Within DFT (r2SCAN), tetragonal RbClF (space group I4/mmm) (remark: without LO-TO splitting) is found to have a highest optical phonon frequency at Γ of 425 1/cm.
Within GFN1-xTB (tight binding), orthorhombic ordered Sn0.375Si0.125Ge0.5 (space group Amm2) ((100)-plane biaxial strain: +1%) (remark: without LO-TO splitting) is found to have a highest optical phonon frequency at Γ of 357 1/cm.
Within vdW-DF, hexagonal HgP2 (space group P63/mmc) (4 GPa) (remark: doubtful: it relaxed to a cell whose proportions differ from the given one's by over 8%; without LO-TO splitting) is found to have a highest optical phonon frequency at Γ of 462 1/cm.
monoclinic CrPt2Ni2 (space group C2/m) (fixed WPt2Ni2 cell) was studied in DFT (r2SCAN) (remark: without LO-TO splitting), where its highest optical phonon frequency at Γ equals 238 1/cm.
orthorhombic La2ScGa2 (space group Immm) was studied in DFT-PBEsol (remark: without LO-TO splitting), where its highest optical phonon frequency at Γ equals 187 1/cm.
Within DFT (r2SCAN), rhombohedral Sc2Se3 (space group R-3) (remark: without LO-TO splitting) is found to have a highest optical phonon frequency at Γ of 312 1/cm.
tetragonal LaCoSi (space group P4/nmm) was studied in DFT (r2SCAN) (remark: without LO-TO splitting), where its highest optical phonon frequency at Γ equals 351 1/cm.
In the lab, unstrained NbS2 (3-layer polytype, R3m) shows a highest zone-centre phonon of 450 cm⁻¹ (Raman spectroscopy). Within optB88-vdW, 3R-NbS2 (+1% (0001) biaxial strain, out-of-plane dimension fixed) (remark: without LO-TO splitting) is found to have a highest optical phonon frequency at Γ of 372 1/cm.
LuCuSn (space group P63/mmc) was studied in hybrid DFT (HSE06) (remark: without LO-TO splitting), where its highest optical phonon frequency at Γ equals 207 1/cm.
Within SevenNet-l3i5 (machine-learned potential), orthorhombic ordered Mg0.75Hg0.25S (space group Cmmm) (remark: without LO-TO splitting) is found to have a highest optical phonon frequency at Γ of 273 1/cm.
Within PET-OMat-S (machine-learned potential), tetragonal TaPd2Ni (space group P4/mmm) ((001)-plane biaxial strain: -3.6%) (remark: without LO-TO splitting) is found to have a highest optical phonon frequency at Γ of 244 1/cm.
rhombohedral SiCl3 (space group R-3) (8 GPa) was studied in rVV10 (remark: without LO-TO splitting), where its highest optical phonon frequency at Γ equals 641 1/cm.
Ba2Sr2Zn4Si3Ge (space group I4mm) was studied in PET-OMAD-S (machine-learned potential) (remark: without LO-TO splitting), where its highest optical phonon frequency at Γ equals 264 1/cm.
As measured, unstrained LiO (P63/mmc) has a highest zone-centre phonon of 790 cm⁻¹ (powder, Raman). LiO (space group P-62m) (+3% uniaxial strain along [1-100]) was studied in DFT-PBEsol (remark: without LO-TO splitting), where its highest optical phonon frequency at Γ equals 891 1/cm.
rhombohedral CdBe4S4Se (space group R3m) was studied in PET-MAD-S 1.6 (machine-learned potential) (remark: without LO-TO splitting), where its highest optical phonon frequency at Γ equals 634 1/cm.
Within PET-OMat-S (machine-learned potential), BaSrBi10 (space group C2/m) (+2.25% shear strain between [010] and [100]) (remark: doubtful: it relaxed to a cell whose proportions differ from the given one's by over 8%; without LO-TO splitting) is found to have a highest optical phonon frequency at Γ of 97 1/cm.
tetragonal CdZn2WAs4 (space group I-42m) (fixed MgZn2WAs4 cell) was studied in DFT-PBEsol (remark: without LO-TO splitting), where its highest optical phonon frequency at Γ equals 274 1/cm.
Within hybrid DFT (HSE06), Ru5Ni (space group P-6m2) (remark: without LO-TO splitting) is found to have a highest optical phonon frequency at Γ of 265 1/cm.
rhombohedral CsInI2 (space group R-3m) was studied in DFT-PBEsol (remark: without LO-TO splitting), where its highest optical phonon frequency at Γ equals 73 1/cm.
Within PET-MAD-S 1.6+D3(BJ) (machine-learned potential), trigonal ordered GaTe0.125Se0.875 (space group P3m1) (remark: without LO-TO splitting) is found to have a highest optical phonon frequency at Γ of 306 1/cm.
Within PET-OMAD-S (machine-learned potential), rhombohedral Cd3Hg2SSe4 (space group R3m) (remark: without LO-TO splitting) is found to have a highest optical phonon frequency at Γ of 269 1/cm.
Within DFT-PBEsol, tetragonal Ag2ZnPbSe4 (space group I-4) (fixed Ag2ZnPbS4 cell) (remark: without LO-TO splitting) is found to have a highest optical phonon frequency at Γ of 267 1/cm.
orthorhombic CuBiZrS4 (space group Imma) was studied in DFT-PBEsol (remark: without LO-TO splitting), where its highest optical phonon frequency at Γ equals 344 1/cm.
SnNb2O6 (space group C2/c) (-3.6% uniaxial strain along [100]) was studied in r2SCAN+D3(BJ) (remark: without LO-TO splitting), where its highest optical phonon frequency at Γ equals 897 1/cm.